DFT results

## tetragonal AlGaIn2Sb4 (P-4m2)
DFT (r2SCAN) results
theoretical widest DOS gap near the Fermi level E_F: 0.421 eV
theoretical highest occupied to lowest unoccupied eigenvalue gap: 0.421 eV

## rhombohedral In6NP4As (R3)
hybrid DFT (HSE06) results
theoretical widest DOS gap near the Fermi level E_F: 0.471 eV
theoretical highest occupied to lowest unoccupied eigenvalue gap: 0.471 eV

## trigonal NiLaO6At (P312), neutral interstitial lanthanum, 27-atom cell
LDA+U results
theoretical widest DOS gap near the Fermi level E_F: 0.461 eV
theoretical highest occupied to lowest unoccupied eigenvalue gap: 0.461 eV

## orthorhombic SnZn2GeN4 (Pmn2_1), phosphorus-on-nitrogen substitution (site 1 of 3), 1 in 16
B3LYP results
theoretical widest DOS gap near the Fermi level E_F: 1.598 eV
theoretical highest occupied to lowest unoccupied eigenvalue gap: 1.598 eV

## Cs2RbInI4 (P2/m)
hybrid DFT (HSE06) results
theoretical widest DOS gap near the Fermi level E_F: 3.700 eV
theoretical highest occupied to lowest unoccupied eigenvalue gap: 3.700 eV

## cubic cesium sodium bismuth chloride (Cs2NaBiCl6) (Fm-3m), sulfur-on-chlorine substitution, 1 in 18
HISS results
theoretical widest DOS gap near the Fermi level E_F: 3.772 eV
M_tot per cell: 1 Bohr magnetons
largest on-site spin moment: 0.814 Bohr magnetons
expt.: undoped Cs2NaBiCl6 (Fm-3m): optical gap = 3.42 eV (UV-vis absorption)

## K2NiF4-type Ca2SiO4 (I4/mmm), Pd substituting for Ca, 25% Pd
hybrid DFT (HSE06) results
theoretical widest DOS gap near the Fermi level E_F: 3.248 eV
theoretical highest occupied to lowest unoccupied eigenvalue gap: 3.248 eV

## monoclinic ordered MgBr0.5I1.5 (Pm), neutral vacancy on the iodine sublattice (site 1 of 3), 24-atom cell
HSE06+D3(BJ) results
theoretical widest DOS gap near the Fermi level E_F: 2.195 eV
theoretical highest occupied to lowest unoccupied eigenvalue gap: 1.252 eV
M_tot per cell: 1 Bohr magnetons
largest on-site spin moment: 0.043 Bohr magnetons